First-principles data

Task: estimate the G0W0 with spin-orbit coupling result for AsAuGe [C2].
Answer: computed band gap 0.49 eV

Task: estimate the HSE06 hybrid DFT result for sodium monophosphide (NaP) [P212121].
Answer: computed band gap 1.55 eV

Measurements on ScNbO4 (P2/c) find a band gap of 4.8 eV (monoclinic wolframite-type, powder, UV-vis diffuse reflectance).
Q: What does G0W0 with spin-orbit coupling give for monoclinic wolframite scandium orthoniobate?
A: The computed band gap is 5.57 eV.

In the lab, CdSnP2 (I-42d) shows a band gap of 1.17 eV (chalcopyrite, direct, lowest interband transition A).
Task: estimate the DD-RSH-CAM with spin-orbit coupling result for chalcopyrite CdSnP2 [I-42d].
Answer: computed band gap 1.21 eV